1. monoclinic Al3GaO6 (space group Cm), uniaxial strain ε = -0.8% along [001]: PBEsol lattice constant a 12.00 Å, lattice constant b 2.960 Å, lattice constant c 5.636 Å, density 4.208 g/cm³, mean distance to the nearest neighbour 1.798 Å, shortest distance from Al to its first shell of neighbours 1.758 Å
2. CuPt-type GaInP2, under 1.5 GPa: RPBE (remark: without LO-TO splitting) highest zone-center phonon 345 cm-1 [lab value: GaInP2 (alloy, F-43m) at ambient pressure: highest zone-centre phonon = 372 cm⁻¹ (infrared transmission)]
3. WTi3O8 (space group P2/m), +2.25% shear strain between [010] and [001]: PW91 calculated band gap 0.00 eV
4. orthorhombic SnGeO2S2 (space group Cmmm): MACE-MPA-0 (machine-learned potential) shear modulus (Hill average) 35.54 GPa, Young's modulus (Hill average) 92.77 GPa
5. tetrataenite (FeNi), biaxial ε∥ = +2%, (001) plane: PBEsol lowest optical phonon at the zone centre (negative if imaginary) 214.0 cm⁻¹
6. tetragonal NbHfSr2O6 (space group P4/mmm): SevenNet-l3i5 (machine-learned potential) formation energy -3.02 eV/atom
7. L10 FePd (space group P4/mmm), no spin: WC (remark: doubtful: it includes the strain energy of another functional's geometry) energy relative to the ferromagnetic start 723.2 meV per Fe atom
8. Cd2InAl3O8 (space group Cm), +1.5% biaxial strain in the (001) plane: PBEsol calculated band gap 1.15 eV
9. Ga2SeS (space group P63mc), -1.5% biaxial strain in the (0001) plane, other dimensions held: r2SCAN+D3(BJ) mean distance to the nearest neighbour 2.375 Å, shortest distance from Ga to its first shell of neighbours 2.337 Å, longest distance from Ga to its first shell of neighbours 2.427 Å
10. trigonal Al5YN6 (space group P-3m1), under 4 GPa: PBEsol volume 9.1 Å³/atom
11. orthorhombic Ni3Co3Fe2 (space group Pmmm): PBE calculated band gap 0.00 eV
12. trigonal Pb6O (space group P-31c), biaxial ε∥ = -2%, (0001) plane: PBE density of states within about 0.4 eV of the Fermi level 0.452 states/eV per atom, mean in-plane stress, positive in tension -0.889 GPa